[PBE] BaSrHfPbO6 [Pmm2]: lowest q = 0 optical phonon frequency ν_opt (minus sign if imaginary) = -116.3 cm^-1, mean electronic dielectric constant ε∞ = 5.135, n∞ (orientational average) = 2.266
[revPBE+SOC] TaWMo2P4 [No. 25], -1.6% (001) biaxial strain: DOS within ~0.2 eV of EF = 0.375 states/eV per atom
[MACE-MPA-0 (machine-learned potential)] Ba2TiNbO6 [No. 123] (remark: without LO-TO splitting): highest-frequency Γ mode without LO–TO splitting = 463 cm^-1
[PBE] Sr2TiRuO6 [No. 123], -3% (001) biaxial strain: DOS within ~0.2 eV of EF = 0.454 states/eV per atom, E_strained − E_unstrained = 25.98 meV atom⁻¹, ⟨σ∥⟩ (tension positive) = -11.38 GPa
[r²SCAN] Na2ZnSiO4 (sodium zinc orthosilicate) [No. 7], +2.4% (001) biaxial strain: lattice parameter along the a axis = 5.355 angstrom, lattice parameter b = 5.577 angstrom, cell length c = 8.629 angstrom, density = 3.323 g/cm3, mean nearest-neighbour (NN) spacing = 1.841 angstrom, minimum first-shell coordination distance d_min of Si = 1.640 angstrom; vs lab value: Na2ZnSiO4 (Pc): a = 5.24 Å (diffraction, on the paper's own axes); unstrained Na2ZnSiO4 (Pc): density 3.4 g/cm³ (single crystal)
[PBE] In2GaSb3 [Pm]: lattice parameter along the a axis = 7.967 angstrom, lattice parameter b = 4.591 angstrom, cell length c = 11.25 angstrom, density = 5.363 g/cm3, mean nearest-neighbour (NN) spacing = 2.772 angstrom, β angle of the conventional unit cell = 90.08 °
[TPSS] VHf2NbO8 [Cmm2]: maximum site-projected spin moment = 1.736 μB
[PBEsol] BaAg2Ga [R-3m]: volume per atom = 25.7 Å3/atom
[LDA (VWN)] NiGeAs [No. 216]: DOS within ~0.2 eV of EF = 0.571 states/eV per atom, average vF = 6.277 10⁵ m/s
[PET-OMat-S (machine-learned potential)] Fe3Co5 [No. 25]: E_f = 0.05 eV per atom
[rSCAN] CoPdGe2 [No. 31], -1.5% strain applied along the [100] axis: DOS within ~0.2 eV of EF = 0.353 states/eV per atom, E_strained − E_unstrained = 0.800 meV atom⁻¹, σ_uniaxial (tensile > 0) = -0.994 GPa
[PET-OMat-S (machine-learned potential)] LaBi2Pb [P4/mmm]: second-order elastic constant C44 = 25.99 GPa, Poisson's ratio (Voigt–Reuss–Hill average) = 0.350, vL (polycrystal) = 2.667 km s⁻¹, S-wave velocity of the polycrystalline material = 1.281 km s⁻¹, Debye temperature ΘD from the average sound velocity = 135.8 K